DFT results

HSE06@PBE predicts that the Br_S defect (site 2 of 3) in a sheet of MoS3Se3W2 (1 in 9) has a CBM depth below vacuum of 3.46 eV.
PET-OMat-S (machine-learned potential) gives Mn3S2Se (Immm) a formation energy from the elements of -0.45 eV/atom.
PBE+D3(BJ) predicts that a sheet of HfSnS3Se (Cm) (1 layer) (remark: doubtful) has an ionization potential of 6.37 eV.
PBE+U predicts that a (010) slab of NbO4Ti (Cmmm) (6.8 Å film) has an electron work function of 3.88 eV.
MACE-MPA-0 (machine-learned potential) predicts that O6Si2Ti (C2) has a volume per atom of 15.2 Å³/atom.
HSE06@PBE predicts that wurtzite GaN has a calculated lowest direct band-gap energy E_dir of 3.198 eV. Experimentally, GaN (P63mc) has a band gap of 3.4 eV (wurtzite, at Γ).
DFT-PBEsol predicts that the (11-20) surface of Ni3N (P6322) (9.2 Å film) has a density of electronic states g(E) within roughly 0.2 eV on either side of the Fermi level of 0.804 states/eV per atom.
optB86b-vdW gives the (010) surface of orthorhombic PtSi (Pnma) (7.3 Å film) an electron work function of 5.05 eV. When PtSi (Pnma) is measured, the work function is 4.97 eV.
optB88-vdW predicts that ZrTiN2 (R-3m) has a density of electronic states g(E) within roughly 0.4 eV on either side of the Fermi level of 0.394 states/eV per atom.
DFT-PBE gives the (001) surface of rock-salt NbC (Fm-3m) (13.4 Å film) a surface energy γ of 1.37 J/m². Experiment gives NbC (Fm-3m) a mean surface energy of 2.35 J/m².
DFT-r2SCAN predicts that a (001) slab of rock salt ClK (Fm-3m) (6.2 Å film) (remark: doubtful: it includes the strain energy of another functional's geometry) has a surface energy γ of 0.15 J/m². When it is measured, the surface energy is 0.11 J/m² (single crystal, (001) face, 298 K, in air, cleavage).
DFT-PBEsol gives BaSrHfZrO6 (P4/nmm) (remark: doubtful: the cell and its end members may not have kept one structure) an E_mix (ref. BaSrHf2O6 and BaSrZr2O6, both P4/mmm) of -0.171 meV atom⁻¹.
DFT-r2SCAN gives the neutral Vac_Se defect in a sheet of ordered AlTe0.25Se0.25S0.5 (32-atom cell) a calculated largest gap near EF of 1.487 eV and a calculated electronic gap between occupied and empty levels of 1.487 eV.
DFT-PBEsol predicts that Sc4AlN5 (Immm) (remark: doubtful: the gap is so narrow that the bands may be crossed or inverted) has a calculated band gap of 0.11 eV.
DFT-PBE gives a (0001) slab of β-N4Sn3 (6.9 Å film) an ionization potential of 5.80 eV. In experiments on N4Sn3 (Fd-3m), the ionisation energy is 5.9 eV (film).
DFT-PBE predicts that the (001) surface of FeB-type TiSi (Pnma) (4.9 Å film) has a density of electronic states g(E) within roughly 0.2 eV on either side of the Fermi level of 1.156 states/eV per atom.
DFT-PBE gives the Ni_Co defect in beta-AlCo (12.5% Ni) (remark: doubtful) a density of electronic states g(E) within roughly 0.4 eV on either side of the Fermi level of 0.497 states/eV per atom.
DFT-PBEsol gives TaTi3Si4 (Pmmm) a lattice parameter a of 3.552 Å, a cell parameter along the b axis of 4.332 Å and a cell parameter along the c axis of 7.542 Å.
r2SCAN+rVV10 gives the neutral Al_i defect in AgAlCd2Te4 (Pmm2) (32-atom cell) a density of electronic states g(E) within roughly 0.4 eV on either side of the Fermi level of 0.114 states/eV per atom.
DFT-PBE predicts that a (111)-oriented film of FeNi3 (about 10 Å thick, with Co for the outermost Ni) has a magnetic moment of 1.52 μ_B/atom.
SevenNet-l3i5 (machine-learned potential) predicts that the neutral Vac_F defect in AlF3 (Pm-3m) (32-atom cell, F-rich) has an energy of formation of 6.42 eV.
HSE06@PBE gives a (010) slab of ordered SnS0.5Te0.5 (Cm) (8.5 Å film) an ionization potential of 4.70 eV.
DFT-PBEsol predicts that Se5Te (P1) has a lattice parameter a of 4.095 Å, a cell parameter along the b axis of 6.651 Å and a cell parameter along the c axis of 6.659 Å.
r2SCAN+D3(BJ) gives a 2D sheet of ordered SnTe0.25S0.75Se (P3m1) (2 layers) a calculated band gap of 0.90 eV.